Computed values

Compound; Symmetry; System; Theory; Result; experiment
AlBNP; Pmm2; -3% biaxial strain in the (010) plane; PBEsol; min. optical phonon freq. at Γ (imag. as negative) 266.4 cm-1; -
Ca4H6BrCl; C2/m, no. 12; under biaxial strain of +1.5% in the (010) plane, other dimensions fixed; PBEsol; "min. optical phonon freq. at Γ (imag. as negative) 92.89 cm-1; mean clamped-ion dielectric constant 4.974; mean long-wavelength refractive index 2.230"; -
PbSnSSe; P2/m; +1.6% biaxial strain in the (010) plane; r2SCAN; min. optical phonon freq. at Γ (imag. as negative) -100.1 cm-1; -
Rb2LiIrF6; Fm-3m, no. 225; -; PBEsol; min. optical phonon freq. at Γ (imag. as negative) 92.89 cm-1; -
RbNaGe2H6; Pm; on the lattice of KNaGe2H6; r2SCAN; "min. optical phonon freq. at Γ (imag. as negative) 61.76 cm-1; mean clamped-ion dielectric constant 3.771; mean long-wavelength refractive index 1.942"; -
K2CdSiSe4; I-4, no. 82; -; PBEsol; "min. optical phonon freq. at Γ (imag. as negative) 35.94 cm-1; mean clamped-ion dielectric constant 5.203; mean long-wavelength refractive index 2.281; linear birefringence (e-ray index minus o-ray index) -0.113"; -
Cu2HgTiSe2Te2; Fmm2; -; r2SCAN; min. optical phonon freq. at Γ (imag. as negative) 26.49 cm-1; -
K2Ag2ThS4; C2/m; -; r2SCAN; min. optical phonon freq. at Γ (imag. as negative) 56.97 cm-1; -
A15 V3Au; -; -1.6% (110) biaxial strain; PET-MAD-S 1.6 (machine-learned potential); min. optical phonon freq. at Γ (imag. as negative) 72.50 cm-1; -
Ga3Al3TeSe2S3; P31m, no. 157; +1% (0001) biaxial strain; HSE06+D3(BJ); min. optical phonon freq. at Γ (imag. as negative) 67.50 cm-1; -
Co4Ni4AsP3; I4mm; -; PBEsol; min. optical phonon freq. at Γ (imag. as negative) 47.59 cm-1; -
LuTl2InCl6; R3; -; PBEsol; "min. optical phonon freq. at Γ (imag. as negative) 32.08 cm-1; mean clamped-ion dielectric constant 3.730; mean long-wavelength refractive index 1.931; linear birefringence (e-ray index minus o-ray index) -0.041"; -
NbSnS2Se2; P-3m1; -1.2% biaxial strain in the (0001) plane; HSE06+D3(BJ); min. optical phonon freq. at Γ (imag. as negative) 37.64 cm-1; -
In4Ga3As7; R3m, no. 160; -; PET-OMAD-S (machine-learned potential); "min. optical phonon freq. at Γ (imag. as negative) 25.98 cm-1; isotropic average of the lattice thermal conductivity tensor at 300 K 11.14 W/m-K; 300 K lattice thermal conductivity (LTC) transverse to the c axis 12.13 W/m-K; lattice thermal conductivity in the c direction at 300 K 9.162 W/m-K; average lattice thermal conductivity of the isotopically pure crystal at 300 K 11.19 W/m-K"; -
TaNb2Te6H3; Cm, no. 8; -; r2SCAN+D3(BJ); min. optical phonon freq. at Γ (imag. as negative) 105.6 cm-1; -
alpha-tellurium(IV) oxide; P4_12_12, no. 92; +1.2% [100] uniaxial strain; PBEsol; "min. optical phonon freq. at Γ (imag. as negative) 63.07 cm-1; mean clamped-ion dielectric constant 6.014; mean long-wavelength refractive index 2.452"; "unstrained TeO2 (P41212): refractive index 2.27 (at 633 nm); unstrained TeO2 (alpha, tetragonal paratellurite, P41212): electronic permittivity 5.38 (single crystal, along c, 300 K, FT-IR reflectance)"